Simulation summary

* WC-type osmium monoboride: DFT-r2SCAN bulk modulus 374 GPa [observed: bulk modulus 431 GPa (powder)]
* TlAs (thallium arsenide) (space group C2/m, No. 12): r2SCAN+rVV10 volume 27 Å³ per atom
* cadmium metaarsenate (space group P3̄1m, No. 162): DFT-HSE06 theoretical band gap 4.2 eV
* ScWN₃ (scandium tungsten nitride) (space group R3c, No. 161), hydrogen in an interstitial position: DFT-r2SCAN volume that one added H atom takes up 5.5 Å³, change of the cell's net moment with one H atom added 0.00 μB
* Gd₃Ni₆In₂ intermetallic (space group Im3̄m, No. 229): DFT-r2SCAN energy of the cheapest swap of two unlike atoms 0.90 eV
* Mn2Sb2O7 (space group Fd-3m): DFT-r2SCAN volume 12 Å³ per atom [observed: Mn2Sb2O7 (P3121): volume 11.80 Å³/atom (diffraction)]
* Ag2Au2In (space group C2/c), (11-3) surface: DFT-r2SCAN surface energy 0.9 J/m²
* Cu3O(BO3)F (space group P21/c): DFT-r2SCAN volume 10 Å³ per atom
* La1 O6 Sb1 Sr2 (space group P2₁/c, No. 14): r2SCAN+U ΔSCF, scaled to measurement estimated energy of Ce³⁺'s lowest 4f-5d absorption 2.98 eV
* Y₃VO₆ (yttrium vanadium oxide) (space group Cmc2₁, No. 36): r2SCAN+U shear modulus 64 GPa, Young's modulus 167 GPa
* lithium borocarbide (space group P6₃/mmc, No. 194): DD-RSH-CAM theoretical band gap by DD-RSH-CAM 1.64 eV
* As4 Be1 Cd1 Si2 (space group I4̄, No. 82): DFT-r2SCAN density 4.64 g/cm³, energy above competing phases 44 meV/atom, cohesive energy 3.42 eV/atom
* Bi1 Sb3 Te3 (space group R3̄m, No. 166): r2SCAN+rVV10 energy of the cheapest swap of two unlike atoms -0.01 eV
* B1 Gd5 O13 Si2 (space group Pm, No. 6), (010) surface plane: DFT-r2SCAN surface energy 1.1 J/m²
* Ga2 Ge1 S1 (space group I4̄2d, No. 122): evGW0 from r2SCAN least direct gap by evGW0 1.60 eV
* NiPdGe (nickel palladium germanide) (space group P4/nmm, No. 129): DFT-r2SCAN shear modulus 58 GPa, Young's modulus 157 GPa